Simulation summary

## t-lanthanum vanadate, at 1.5 GPa
DD-RSH-CAM results
computed energy band gap: 6.26 eV
experiment: LaVO4 (monoclinic monazite, P21/c) at ambient pressure: band gap = 3.4 eV (powder, 300 K, diffuse reflectance)